Computed values

r2SCAN predicts that intermetallic Mg2Cu7Al12 in P-6 has an ε1 at 633 nm of -19 and an optical dielectric constant (imaginary part, 633 nm) of 30. r2SCAN predicts that intermetallic Ta3W6Mo in P21/m has a tantalum 5d occupation number per atom of 4.0, an occupied Ta 5d band centre relative to EF of -2.39 eV, a tungsten 5d occupation number per atom of 4.9, an occupied W 5d band centre relative to EF of -2.49 eV, a molybdenum 4d occupation number per atom of 5.2 and an occupied Mo 4d band centre relative to EF of -2.73 eV. r²SCAN+U gives CuV2(P2O7)2 in P21/c a conduction-band effective mass of 13.00 m0. r²SCAN+rVV10 gives Tl2PuO2Cl4 in C2/m a conduction-band effective mass of 20.00 m0. r2SCAN predicts that intermetallic Sr2RhPt in Amm2 has an enthalpy of formation of -0.53 eV atom⁻¹. HSE06 gives CsO7P2Pd in C2 a largest sphere-integrated Pd moment magnitude of 0.54 Bohr magnetons and a largest sphere-integrated O moment magnitude of 0.11 Bohr magnetons. r2SCAN gives Zr2Ni9In in P4/mmm a log-log slope of magnetic moment versus volume of 2.87 and a bulk modulus of elasticity of 182 GPa. r2SCAN gives intermetallic BaPdGaAl in R3m a g(EF) of 0.61 per eV per atom. r2SCAN predicts that the silver niobium oxide AgNb3O8 in Cm has an atomic volume of 14.5 Å³ per atom. Experiment gives AgNb3O8 (Ibam) a volume of 11.16 Å³/atom (diffraction). r²SCAN+rVV10 gives C12H12Br2CdN2O2 in P-1 a valence band DOS mass of 6.8 m0, an effective valence band density of states (300 K) of 4.5e+20 per cm³ and a VB1–VB2 splitting of 0.16 eV. HSE06 gives thallium copper carbonate in P21/c a calculated direct band gap of 3.26 eV and a calculated SOC-corrected band gap of 3.25 eV. r2SCAN predicts that intermetallic MnNi2Rh in I-4m2 has a mean ε2 over 800–2500 nm (interband only, no Drude term) of 60.